First-principles data

We ran PBEsol on magnesium tantalum nitride (Mg2TaN3) (#15) (remark: without LO-TO splitting) and found that its maximum zone-center phonon frequency (no LO-TO splitting) is 800 cm-1. When rubidium niobium oxide (Rb3NbO4) (#121) (+3% equibiaxial strain in (100)) is calculated with SCAN, the electron effective mass is 0.60 m₀. We ran PBEsol on TiLa4PS2 (#10) and found that its formation energy from the elements is -1.15 eV/atom. When orthorhombic nickel monosilicide (#62) (+3.6% [001]/[100] shear strain) is calculated with PBEsol, the density of states within about 0.2 eV of the Fermi energy is 0.263 states/eV per atom, the strain energy is 6.907 meV atom⁻¹ and the shearing stress is 5.168 GPa. When HfNi2Ru4Zn intermetallic (#38) (-1.5% equibiaxial strain in (001)) is calculated with PBEsol, the density of states within about 0.2 eV of the Fermi energy is 0.908 states/eV per atom, the strain energy is 6.621 meV atom⁻¹ and the mean in-plane stress σ∥ (positive = tensile) is -5.371 GPa. We ran LDA on beta-Zr (Im-3m) and found that its density of states within about 0.2 eV of the Fermi energy is 1.837 states/eV per atom and its mean Fermi speed is 4.029 10⁵ m/s. When CoNi7 intermetallic (#225) is calculated with PBEsol, the density of states within about 0.2 eV of the Fermi energy is 1.548 states/eV per atom, the spin polarization near the Fermi level is -79.17 %, the GH is 110.7 GPa, the isotropic Young's modulus in the Voigt–Reuss–Hill (VRH) scheme is 286.3 GPa, the C11 is 322.3 GPa and the C12 is 184.2 GPa. When C10H8BCl2N2 (#2) (pressure: 4 GPa) is calculated with r²SCAN+D3(BJ), the volume per atom is 9.2 Å³/atom. Experimentally, C10H8BCl2N2 (P-1) at ambient pressure has a volume of 11.18 Å³/atom (100 K, diffraction). When Pt2CoAl4 intermetallic (#123) is calculated with r2SCAN, the magnetization M is 0.21 μB/atom. When yttrium cobalt phosphide (Y2Co5P2) (#123) is calculated with PBEsol+SOC, the density of states within about 0.2 eV of the Fermi energy is 0.645 states/eV per atom, the maximum spin magnetic moment on a single atom is 0.434 μ_B and the maximum on-site orbital magnetic moment (absolute value) is 0.034 μ_B. When D03 triiron silicide is calculated with PBEsol, the bulk elastic modulus is 228 GPa. We ran vdW-DF3-opt1 on Sc2AuIn (P4/mmm) and found that its volume per atom is 20.4 Å³/atom.